Calculated properties

Task: estimate the DFT (r2SCAN) result for lanthanum oxybromide [No. 129].
Answer: average volume per atom 21.8 Å3/atom
When LaOBr (P4/nmm) is measured, the volume is 21.31 Å³/atom (diffraction).

Task: estimate the hybrid DFT (HSE06) result for Ta3N5 [Cmcm].
Answer: ω_max(Γ) with LO-TO splitting 979 1/cm

Task: estimate the optB86b-vdW result for cubic BaF2 [Fm-3m].
Answer: TO(Γ) frequency 183 1/cm
Measurements on BaF2 (Fm-3m) find a zone-centre TO phonon of 184 cm⁻¹ (fluorite, F1u mode, infrared).

Task: estimate the r2SCAN+D4 result for Tm2S3 [Ia-3] (remark: 4f levels left out).
Answer: calculated smallest direct gap 2.61 eV

Q: What does revTPSS give for C54 titanium disilicide [No. 70]?
A: The G (polycrystalline average) is 123 GPa, the E (polycrystalline average) is 293 GPa, the polycrystalline Poisson's ratio ν is 0.190, the elastic constant C11 is 350 GPa, the elastic constant C12 is 31.7 GPa and the elastic constant C13 is 85.4 GPa.
When TiSi2 (Fddd) is measured, the shear modulus is 116.9 GPa (single crystal, Hill average of Nakamura's measured elastic constants), the Young's modulus is 264 GPa (293 K) and the Poisson's ratio is 0.24.

Task: estimate the vdW-DF3-opt2 result for Ru2VGe [No. 225].
Answer: a-axis lattice constant 5.986 Å

Task: estimate the DFT (LDA) result for ZrGeTe4 [No. 36].
Answer: E_form -0.52 eV/atom

Q: What does HSE06+D3 give for Cs3Bi2I6Cl3 [No. 164]?
A: The E_form is -1.27 eV/atom.

Task: estimate the HSE06, corrected for spin-orbit coupling result for cubic zinc telluride.
Answer: calculated E_gap 1.84 eV
As measured, it has a band gap of 2.25 eV (zinc blende).

Task: estimate the DFT (PBE) result for tetragonal gamma-lithium aluminate.
Answer: a-axis lattice constant 5.223 Å and c-axis lattice parameter 6.296 Å
Measurements on it find a = 5.181, c = 6.309 Å (γ-NaAlO2 type).

Task: estimate the revTPSS result for Cs2SO4 [Pnma].
Answer: a-axis lattice constant 8.447 Å, b 6.272 Å and c-axis lattice parameter 11.017 Å
In the lab, it shows a = 8.239, b = 6.256, c = 10.937 Å (diffraction, on the paper's own axes).

Q: What does MS2 give for alpha-phosphorus sesquisulfide?
A: The average volume per atom is 28.3 Å3/atom.
Experiment gives it a volume of 24.29 Å³/atom (diffraction).

Q: What does DFT (PBE) give for alpha-quartz-type gallium arsenate?
A: The a-axis lattice constant is 5.115 Å and the c-axis lattice parameter is 11.631 Å.
Measurements on it find a = 5 Å (low quartz type).

Q: What does DFT (LDA) give for Ta4AlC3 [No. 194] (remark: the same as without the splitting, since it is a metal in LDA)?
A: The ω_max(Γ) with LO-TO splitting is 738 1/cm.

Task: estimate the hybrid DFT (HSE06) result for barium manganite [No. 186] (on the r2SCAN+U structure) (remark: on the structure from r²SCAN+U, of the electrons alone, at long wavelengths).
Answer: refractive index (RI) 2.13 and Δn 0.494

Task: estimate the AM05 result for NaB15 [No. 74].
Answer: average volume per atom 7.8 Å3/atom
Experimentally, NaB15 (Imma) has a volume of 7.92 Å³/atom (diffraction).